Simulation summary

optB86b-vdW run on AlBa2Si3 (Imm2) finished: calculated density = 4.13 g/cc, N(EF) = 0.48 per eV per atom
r2SCAN meta-GGA run on YMgRh4 (F-43m) finished: net magnetization = 0.0 Bohr magnetons per atom
HSE06 hybrid DFT run on Cu2S (Cmcm) finished: calculated minimum direct energy gap = 1.71 eV, calculated density = 5.13 g/cc [lab value: Cu2S (chalcocite, P21/c): density 5.8 g/cm³; Cu2S (monoclinic low chalcocite, P21/c): smallest direct gap 1.47 eV (nanostructure, film, UV-visible reflectance)]
r2SCAN meta-GGA run on SrAl2S4 (I422) finished: calculated Eg = 4.3 eV
r2SCAN meta-GGA run on HgSn(BO3)2 (R-3) finished: heat of formation = -1.9 eV/atom
r2SCAN+rVV10 run on Bi2Cs2PbTe5 (R3m) finished: average volume per atom = 39 Å³ per atom
DFT (PBEsol) run on AsMgNi (F-43m) finished: electrical resistivity of a square nanowire 8 nm wide at room temperature = 25.5 uOhm cm
r2SCAN+rVV10 run on Pb2SbTe4Tl (Cmmm) finished: heat of formation = -0.4 eV/atom
r2SCAN meta-GGA run on cadmium germanium phosphide chalcopyrite finished: calculated Kane energy EP of the lowest direct interband transition = 4.36 eV, calculated optical absorption edge minus bandgap = 0.24 eV
r2SCAN meta-GGA run on HRhTi (P4/mmm) finished: calculated density = 7.99 g/cc, formation energy ΔEcp relative to the most competing phases = 85 meV per atom, energy of cohesion = 4.74 eV/atom, N(EF) = 0.39 per eV per atom
r2SCAN+D4 run on AgI (P-6m2) finished: heat of formation = -0.2 eV/atom [lab value: AgI (phase not stated): formation enthalpy -62 kJ/mol, or -0.321 eV/atom (298 K)]
r2SCAN meta-GGA run on K2Sr(CO3)2 (R-3m) finished: low-frequency dielectric constant = 6